DFT results

Q: What does SevenNet-l3i5 (machine-learned potential) give for AuAgAl2O4 (space group P-6m2, hexagonal) (remark: without LO-TO splitting)?
A: The highest zone-center phonon is 668 cm⁻¹.

Q: What does r2SCAN+D3(BJ) give for C4H12F4O2Se2Sn2 (space group P-1, triclinic) (remark: without LO-TO splitting)?
A: The highest zone-center phonon is 3174 cm⁻¹.

Task: estimate the PET-MAD-S 1.6 (machine-learned potential) result for V3Si5Ge (space group C2, monoclinic) (remark: without LO-TO splitting).
Answer: highest zone-center phonon 432 cm⁻¹

Q: What does SevenNet-l3i5+D3(BJ) (machine-learned potential) give for CI3F3Ge (space group C2/m) (remark: without LO-TO splitting)?
A: The highest zone-center phonon is 1076 cm⁻¹.

Task: estimate the MACE-MPA-0 (machine-learned potential) result for InY8Sb3Te4 (space group R-3m, rhombohedral) (remark: without LO-TO splitting).
Answer: highest zone-center phonon 161 cm⁻¹

Task: estimate the PBEsol result for In2SeS (space group P2/m) (remark: without LO-TO splitting).
Answer: highest zone-center phonon 303 cm⁻¹

Q: What does PBEsol give for CdMnAu2 (space group Fm-3m) (remark: without LO-TO splitting)?
A: The highest zone-center phonon is 156 cm⁻¹.

Q: What does PET-OMat-S (machine-learned potential) give for Pt2Mg (space group Pnma, orthorhombic) (remark: without LO-TO splitting)?
A: The highest zone-center phonon is 294 cm⁻¹.

Q: What does PET-OMat-S (machine-learned potential) give for Co10Cu2MoW3 (space group P4/mmm, tetragonal) (remark: without LO-TO splitting)?
A: The highest zone-center phonon is 266 cm⁻¹.

Task: estimate the rVV10 result for C2H6IN (space group Pbca) (remark: without LO-TO splitting).
Answer: highest zone-center phonon 3032 cm⁻¹

Task: estimate the PET-OMAD-S+D3(BJ) (machine-learned potential) result for GaB3NPAs2 (space group Cm) (remark: without LO-TO splitting).
Answer: highest zone-center phonon 857 cm⁻¹

Q: What does SevenNet-l3i5 (machine-learned potential) give for MnPdPtFe (space group I-4m2, tetragonal) (remark: not the ground state; without LO-TO splitting)?
A: The highest zone-center phonon is 233 cm⁻¹.

Q: What does r2SCAN give for Co4NiTa (space group F-43m, cubic) (remark: doubtful; without LO-TO splitting)?
A: The highest zone-center phonon is 394 cm⁻¹.

Task: estimate the r2SCAN result for ordered Ta0.5Nb0.5Mo (space group Pmmm, orthorhombic) (-1% equibiaxial strain in (010)) (remark: without LO-TO splitting).
Answer: highest zone-center phonon 261 cm⁻¹

Task: estimate the MEAM (force field) result for Ni4Pd5 (space group Immm, orthorhombic) (remark: without LO-TO splitting).
Answer: highest zone-center phonon 228 cm⁻¹

Task: estimate the MACE-MPA-0 (machine-learned potential) result for La2Ni2Au3 (space group C2/m) (remark: without LO-TO splitting).
Answer: highest zone-center phonon 145 cm⁻¹

Task: estimate the r2SCAN result for ZrFe2Sn (space group Fm-3m) (remark: without LO-TO splitting).
Answer: highest zone-center phonon 250 cm⁻¹

Q: What does SevenNet-l3i5 (machine-learned potential) give for LaSiNbO6 (space group P-31c, trigonal) (remark: without LO-TO splitting)?
A: The highest zone-center phonon is 730 cm⁻¹.

Q: What does HSE06 give for Ir3YSi2 (space group P6/mmm, hexagonal) (remark: without LO-TO splitting)?
A: The highest zone-center phonon is 467 cm⁻¹.

Task: estimate the EAM (force field) result for NiPtCo3Cu5 (space group P4mm, tetragonal) (remark: without LO-TO splitting).
Answer: highest zone-center phonon 296 cm⁻¹

Task: estimate the PBEsol result for ZnSe (space group P6_3mc, hexagonal) (-2.4% strain along the [11-20] axis, no transverse cell relaxation) (remark: without LO-TO splitting).
Answer: highest zone-center phonon 252 cm⁻¹
Experimentally, unstrained ZnSe (zinc blende, F-43m) has a highest zone-centre phonon of 205 cm⁻¹ (powder, 300 K, Raman scattering).

Task: estimate the MACE-MPA-0 (machine-learned potential) result for ZnB2GeO6 (space group R-3) (remark: without LO-TO splitting).
Answer: highest zone-center phonon 1190 cm⁻¹

Task: estimate the MACE-MPA-0 (machine-learned potential) result for SnY2GeO7 (space group Cm, monoclinic) (remark: without LO-TO splitting).
Answer: highest zone-center phonon 809 cm⁻¹

Task: estimate the MACE-MPA-0 (machine-learned potential) result for Pt2Co2Hf3Si5 (space group Pmm2, orthorhombic) (remark: without LO-TO splitting).
Answer: highest zone-center phonon 368 cm⁻¹